Computed values

crystal	symmetry	case	functional	remark	computed band gap [eV]	experimental value
tetragonal Pd₂Pt₂Ca₂P₃	I4̄m2	-	HSE12s	-	0.00	-
rhombohedral Sn₆GeSi₃	R3m	+3% biaxial strain in the (0001) plane	GGA-PBEsol	-	0.00	-
tetragonal WTa₂HfO₁₀	P4	at 10 GPa	HSE06	-	3.25	-
orthorhombic Bi₂Ba₂O₅	Ima2	-1.5% biaxial strain in the (001) plane	TASK	-	2.69	-
trigonal RhBaSO₆	P312	+1.5% shear strain between [0001] and [11-20]	r²SCAN	doubtful: the cells may differ in a second way, such as a distortion that only some of them made, so their differences needn't come from the stated change	0.15	-
orthorhombic InAuCuPd	Pmmm	-	vdW-DF2	-	0.00	-
Hf3S5Se	R3	-	GW (G0W0@r²SCAN)	-	2.07	Hf3S5Se (alloy, P-3m1): band gap = 1.73 eV (300 K, optical absorption edge)
monoclinic Cu₅AgNi₂	C2/m	-1% biaxial strain in the (010) plane	GGA-PBEsol	-	0.00	-
monoclinic Bi₂SrO₄	C2/m	-	GW (G0W0@r²SCAN)	-	3.75	-
monoclinic SnPd₄Pt₃	C2/m	-	HSE12s	-	0.00	-
monoclinic C₁₈H₈Se₄	P2₁/c	-	DSH	-	3.39	-
orthorhombic fluorine (F)	Fmmm	at 4 GPa	r²SCAN+rVV10	-	3.05	-
Mg2PbSnSe4	Pmm2	-	LDA	-	0.59	-
tetragonal Ni₈W	I4/mmm	-	HSE12	-	0.00	-
hexagonal Ru₇Rh	P6̄m2	at 10 GPa	WC	-	0.00	-
orthorhombic copper zinc germanium sulfide (Cu₂ZnGeS₄)	Ama2	-0.75% biaxial strain in the (100) plane	HSE06	-	0.00	unstrained Cu2ZnGeS4 (orthorhombic, Pmn21): band gap = 2.1 eV